How well do first-principles methods describe pyrochlore Gd2Ti2O7?

Lattice constant a. Calculations give 10.12 Å with PBEsol and 10.27 Å with PBE+U. In the lab it is 10.171 Å, 10.185 Å (pyrochlore), 10.182 Å (pyrochlore) and 10.17 Å (pyrochlore, powder, quoted from literature).

Bulk modulus. Calculations give 202 GPa with r2SCAN and 201 GPa with r2SCAN+U. Experiment gives 176 GPa (high-pressure X-ray diffraction).

Formation energy. Calculations give -3.59 eV/atom with r2SCAN, -3.621 eV/atom with r2SCAN+U, -3.724 eV/atom with PBE+U and -3.439 eV/atom with HSE06. Measurements give -3823 kJ/mol, or -3.602 eV/atom (formation enthalpy, high-temperature oxide melt solution calorimetry).